Calculated properties

According to Stillinger-Weber (force field), Cd6S3Se2Te (Cm) (-1.5% uniaxial strain along [001]) has an average volume per atom of 27.0 Å³/atom.
At the MACE-MPA-0 (machine-learned potential) level, orthorhombic HfZr<sub>3</sub>Ti<sub>2</sub>N<sub>6</sub> (Amm2, orthorhombic) shows an average volume per atom of 11.4 Å³/atom.
At the PW91 level, zinc blende SnGe shows an average volume per atom of 29.8 Å³/atom.
According to MACE-MPA-0 (machine-learned potential), tetragonal zircon BVO (I4<sub>1</sub>/amd, tetragonal) (+1.2% (001) biaxial strain) has an average volume per atom of 15.1 Å³/atom. As measured, unstrained BiVO4 (I41/amd) has a volume of 14.63 Å³/atom (diffraction).